DFT results

crystal & symmetry & system & method & remark & result & measured \\
\hline
cubic AgAu₂Sn & F-43m & - & PET-MAD-S 1.6 (machine-learned potential) & - & elastic constant C11 81.22 GPa; elastic constant C12 101.4 GPa; elastic constant C44 20.27 GPa & - \\
Sb₂O₂ClBr & - & sheet, +1.2% uniaxial strain in its plane, at right angles to a shortest lattice vector & PBEsol & - & hole mass (harmonic mean over directions) 0.645 m_e; energy relative to the unstrained cell 0.724 meV/atom; uniaxial stress, positive in tension 0.901 N/m & - \\
orthorhombic MnFeCo₃Ni₃ & Pmmm & - & AM05 & - & density of states within about 0.2 eV of the Fermi level 1.260 states/eV per atom; spin polarisation near the Fermi level 19.30 %; largest spin moment on one atom 2.583 μB & - \\
rutile (titanium dioxide) & - & +0.75% biaxial strain in the (001) plane & MACE-MPA-0 (machine-learned potential) & - & volume 10.8 Å³ per atom & unstrained TiO2 (P42/mnm): volume = 10.39 Å³/atom (300 K, diffraction) \\
cubic GeSn & Fm-3m & - & GFN1-xTB (tight binding) & - & longitudinal speed of sound in a polycrystal 4.083 km/s; transverse speed of sound in a polycrystal 1.762 km/s; elastic Debye temperature 215.3 K & - \\
monoclinic Mn₂Ni₄ZnGe & C2/m & - & SCAN & - & net magnetic moment 1.11 μB per atom & - \\
orthorhombic strontium zirconate (SrZrO₃) & Cmcm & - & PBE & - & energy relative to the Pnma structure 5.96 meV/atom & - \\
trigonal copper indium telluride (CuInTe₂) & P3m1 & - & PET-MAD-S 1.6 (machine-learned potential) & - & lowest optical phonon at the zone centre (negative if imaginary) 31.50 cm⁻¹ & - \\
rhombohedral Li₂TaVO₆ & R3 & - & HSE06 & - & calculated smallest direct gap 3.815 eV & - \\
tetragonal AgYTe₂ & P4/mmm & at 1 GPa & PBE & - & volume 28.5 Å³ per atom & - \\
orthorhombic Pt₃Ag & Cmmm & -1.5% uniaxial strain along [001] & PET-OMat-S (machine-learned potential) & - & energy relative to the unstrained cell 2.775 meV/atom; uniaxial stress, positive in tension -3.914 GPa & - \\
γ-silver iodide & - & - & PET-OMat-S (machine-learned potential) & - & volume 36.4 Å³ per atom & volume = 34.31 Å³/atom (diffraction) \\
hexagonal Ta₃C₂ & P6₃/mmc & - & WC & doubtful: the k-mesh, or the interpolation on it, may be too coarse & density of states within about 0.2 eV of the Fermi level 0.572 states/eV per atom & - \\
ScInN2 & P4/mmm & - & rSCAN & - & shear modulus (Hill average) 126.8 GPa; Young's modulus (Hill average) 313.9 GPa; elastic constant C11 396.9 GPa; elastic constant C12 76.40 GPa; elastic constant C13 133.0 GPa & - \\
hexagonal BaPtIn & P-6m2 & - & PBEsol & without LO-TO splitting & highest zone-center phonon frequency 162 cm⁻¹ & - \\
La3TiSc2O9 & Cmmm & on the lattice of La3TiAl2O9 & r2SCAN & - & mean distance to the nearest neighbour 2.059 Å; mean distance from the Sc site to its 6 nearest neighbours 1.939 Å & - \\
cubic PdNi₃ & Fm-3m & at 3 GPa & PBEsol & - & volume 11.5 Å³ per atom & - \\
trigonal In₂NP & P3m1 & - & PBE & - & volume 21.0 Å³ per atom & - \\
rhombohedral In₄GaAsSb₄ & R-3m & at 1 GPa & r2SCAN & - & density of states within about 0.2 eV of the Fermi level 0.574 states/eV per atom & - \\
orthorhombic HfZrV₂Si₄ & Pmm2 & at 2.5 GPa & r2SCAN & - & lattice constant a 3.536 Å; lattice constant b 7.281 Å; lattice constant c 4.776 Å; density 6.535 g/cm³; mean distance to the nearest neighbour 2.521 Å; shortest distance from Si to its first shell of neighbours 2.444 Å & - \\
trigonal NbW₃S₇Se & P3m1 & +2% uniaxial strain along [1-100], other dimensions held & PBE & - & density of states within about 0.4 eV of the Fermi level 0.191 states/eV per atom & - \\
monoclinic W₂Se₃S & Pm & - & LDA & doubtful: it includes the strain energy of another functional's geometry & energy relative to the Cm order 1.704 meV/atom & - \\
hexagonal InGaO₃ & P6₃/mmc & +1.6% biaxial strain in the (0001) plane, other dimensions held & PBE & - & mean distance to the nearest neighbour 2.038 Å; shortest distance from O to its first shell of neighbours 1.976 Å; longest distance from O to its first shell of neighbours 2.241 Å & - \\
monoclinic BaSrAl₂As₂ & Pm & - & PBEsol & - & lattice constant a 5.359 Å; lattice constant b 4.196 Å; lattice constant c 7.208 Å; density 4.392 g/cm³; mean distance to the nearest neighbour 2.770 Å; β of the conventional cell 90.42 ° & - \\
hexagonal TiAg & P-6m2 & at 7.5 GPa & PW91 & - & density of states within about 0.2 eV of the Fermi level 1.185 states/eV per atom; mean Fermi velocity 2.793 10⁵ m/s & - \\
trigonal GaAl₇N₈ & P3m1 & -2.25% biaxial strain in the (0001) plane, other dimensions held & HSE06@PBE & - & calculated band gap 4.94 eV & - \\
monoclinic SnGe₂Se₃ & C2/m & +1.5% biaxial strain in the (010) plane & LDA & - & energy relative to the unstrained cell 4.153 meV/atom; mean in-plane stress, positive in tension 1.906 GPa & - \\
rhombohedral Sc₃Al₂N₅ & R-3m & +0.8% biaxial strain in the (0001) plane & PBE & - & strain normal to the (0001) plane -0.291 % & - \\
γ-TiCu & P4/nmm & at 8 GPa & PBE & - & volume 13.7 Å³ per atom & TiCu (P4/nmm) at ambient pressure: volume = 14.22 Å³/atom (diffraction) \\
Ca2ZrTiO6 & Fm-3m & - & PBE & - & calculated band gap 2.48 eV & - \\
Ba2TiZrO6 & P4/mmm & -1% uniaxial strain along [100] & LAK & - & hole mass (harmonic mean over directions) 1.389 m_e & - \\
trigonal InAl₅Sb₆ & P31m & - & AM05 & - & hole mass (harmonic mean over directions) 0.178 m_e & - \\